Computed values

SevenNet-l3i5 (machine-learned potential) gives tetragonal Pb2 Pd1 in No. 140 a cell volume per atom of 24.4 Å³/atom. In experiments on it, the volume is 22.95 Å³/atom (diffraction). MACE-MPA-0 (machine-learned potential) gives cubic In1 Li1 in No. 221 a cell volume per atom of 19.5 Å³/atom. As measured, In1 Li1 (Fd-3m) has a volume of 19.53 Å³/atom (diffraction). DFT (PBE) gives tetragonal Ag1 Na1 S1 in No. 139 a cell volume per atom of 28.4 Å³/atom. DFT (PBEsol) predicts that Ba2CuTe3 in P-6 (at 2 GPa) has a cell volume per atom of 43.2 Å³/atom. DFT (PBE) predicts that TiTa2Si6 in C222 has a cell volume per atom of 14.4 Å³/atom. MACE-MPA-0 (machine-learned potential) predicts that tetragonal Ag1 In1 Mo2 O8 in No. 82 has a cell volume per atom of 13.0 Å³/atom. PET-OMAD-S+D3(BJ) (machine-learned potential) gives trigonal Al1 Ga1 N1 P1 in No. 156 a cell volume per atom of 14.6 Å³/atom. rev-vdW-DF2 predicts that hexagonal Mo1 Se1 Te1 in No. 186 (+1.5% (0001) biaxial strain) has a cell volume per atom of 23.4 Å³/atom. Tersoff (force field) gives trigonal ordered Ge0.625Si0.375 in No. 156 (uniaxial strain ε = -1.2% along [0001]) a cell volume per atom of 21.4 Å³/atom. PET-MAD-S 1.6 (machine-learned potential) predicts that rhombohedral ordered Ga0.75Al0.25As in No. 160 (uniaxial strain ε = +1% along [1-100]) has a cell volume per atom of 23.0 Å³/atom. DFT (PBE) gives hexagonal Al1 Nb1 in No. 187 a cell volume per atom of 17.3 Å³/atom. r2SCAN meta-GGA gives monoclinic C1 N5 Ti6 in No. 12 (-1% (100) biaxial strain) a cell volume per atom of 9.5 Å³/atom.